r2SCAN+rVV10 run on H2NiO2 (P3m1, trigonal) (remark: not the ground state) finished: volume = 7.9 Å^3/atom [experiment: H2NiO2 (P-3m1): volume 7.80 Å³/atom (293 K, diffraction)]
PBE+D3(BJ) run on NbW3S8 (P-6m2, hexagonal), at 0.5 gigapascals finished: volume = 17.5 Å^3/atom
DFT-LDA run on ZnHg4S5 (I-4m2) finished: volume = 23.6 Å^3/atom
SevenNet-l3i5 (machine-learned potential) run on Ru2CoSn (P4_2/mmc, tetragonal) finished: volume = 14.8 Å^3/atom
PET-OMat-S (machine-learned potential) run on Ru3AuAlB7 (Pm, monoclinic) finished: volume = 10.4 Å^3/atom
PET-OMAD-S (machine-learned potential) run on W3Ge2Si4 (I4/mmm) finished: volume = 13.9 Å^3/atom
rev-vdW-DF2 run on Al2PI (P-6m2) finished: volume = 27.0 Å^3/atom
DFT (PBEsol) run on gahnite (zinc aluminate), +2.25% [111] uniaxial strain finished: volume = 9.7 Å^3/atom [experiment: unstrained ZnAl2O4 (Fd-3m): volume 9.46 Å³/atom (diffraction)]
DFT (PBE) run on thallium lead iodide (TlPbI3) (Pm-3m, cubic), at 2 gigapascals finished: volume = 46.0 Å^3/atom [experiment: TlPbI3 (Cmcm) at ambient pressure: volume 40.81 Å³/atom (diffraction)]
vdW-DF-cx run on MgCdSSe (P3m1, trigonal) finished: volume = 26.2 Å^3/atom
DFT-LDA run on Hf3ZrO8 (P-4m2, tetragonal) finished: volume = 10.6 Å^3/atom
r2SCAN meta-GGA run on cadmium chloride (CdCl2) (P4_2/mnm, tetragonal) finished: volume = 25.5 Å^3/atom [experiment: CdCl2 (R-3m): volume 24.94 Å³/atom (diffraction)]
PET-OMat-S (machine-learned potential) run on LuNiFeO4 (R3m, rhombohedral), (0001) plane strained biaxially by +3.6% finished: volume = 12.7 Å^3/atom
MACE-MPA-0 (machine-learned potential) run on copper indium oxide (CuInO2) (P3m1, trigonal), (0001) plane strained biaxially by -0.75% finished: volume = 14.4 Å^3/atom [experiment: unstrained CuInO2 (R-3m): volume 13.60 Å³/atom (diffraction)]
DFT (PBEsol) run on Au3Ag2Sn (C2/m) finished: volume = 17.9 Å^3/atom
DFT (PBEsol) run on V3Al (Pm-3n) finished: volume = 13.4 Å^3/atom